Simulation summary

Crystal	Space group	Case	experiment	Theory	Remark	Result
orthorhombic Bi3 Co1 Mn1	Cmmm	shear strain of +5.4% between the [001] and [010] directions	-	SOGGA11	-	magnetic moment per atom 0.77 Bohr magnetons per atom
tetragonal digallium pentatelluride	I4/m	under uniaxial strain of +3% in the [100] direction, other dimensions fixed	Ga2Te5 (I4/m): smallest direct gap = 1.36 eV (film, optical absorption corrected for scattering)	HSE06	-	calculated minimum direct band gap 1.758 eV
SmYCo	Immm	+1% biaxial strain in the (100) plane	-	SOGGA	doubtful	electronic density of states near the Fermi level (within about 0.2 eV) 3.704 states/eV per atom; spin polarisation in the vicinity of the Fermi level 78.27 %; maximum atom-resolved spin moment 5.539 μB
Cr3Cu	Cmmm	-	-	r2SCAN	-	electronic density of states near the Fermi level (within about 0.2 eV) 0.771 states/eV per atom; mean Fermi speed 3.782 10⁵ m/s
tetragonal Li4 Zn3	I4/mmm	-	-	r2SCAN	-	density 3.464 g/cm^3; mean NN distance 2.653 Å; length of lattice vector a 3.005 Å; unit-cell parameter c 23.77 Å; average Li-site bond length (13 nearest neighbors) 2.879 Å
Ca2ScIn3O8	Cm	-	-	PBEsol	-	volume 12.4 A^3/atom
CdHg3S4	P-43m	-3% biaxial strain in the (110) plane	-	MACE-MPA-0+D3(BJ) (machine-learned potential)	-	volume 25.2 A^3/atom
tetragonal Ga1 Mo1	I4_1/amd	-	-	WC	doubtful: it includes the strain energy of another functional's geometry	formation enthalpy 0.12 eV per atom
Cd6Cu	R-3	-	-	PBEsol	-	electronic density of states near the Fermi level (within about 0.2 eV) 0.293 states/eV per atom
orthorhombic Cl1 Fe1 O4 W1	Pmmn	parallel magnetic moments	-	rev-vdW-DF2	-	volume 17.2 A^3/atom
tetragonal As2 La2 O2 Pd1 Zn1	P-4m2	-	-	PBEsol	-	electronic density of states near the Fermi level (within about 0.2 eV) 0.440 states/eV per atom
La6Mn2InGaS14	P3	no spin	-	HISS	-	calculated minimum direct band gap 2.031 eV; energy relative to the FM-initialized state 3407 meV per Mn atom
cubic H6 Rb3 Rh1	Fm-3m	under 6 GPa pressure	-	LDA	-	calculated minimum direct band gap 3.281 eV
triclinic C5H5N3O	P-1	under 2 GPa pressure	-	r2SCAN+D3(BJ)	-	longest center-to-vertex distance in the N coordination polyhedron 1.334 Å; relative volume change -9.459 %
moganite (silicon dioxide)	-	+1.5% [100] uniaxial strain	unstrained SiO2 (P42/mnm): optical gap = 8.75 eV (single crystal, 290 K, optical absorption threshold)	HSE06	-	calculated minimum direct band gap 7.922 eV
monoclinic C24H14N2O2S2	P2_1/c	-	-	HSE06+D3	doubtful	CBM effective mass 4.46 m_0